Benchmark for RbHoS2 (R-3m)

### Volume
| source | value | notes |
|---|---|---|
| r2SCAN+rVV10 | 26.56 Å³/atom | calculated |
| lab | 26.87 Å³/atom | 293 K, diffraction |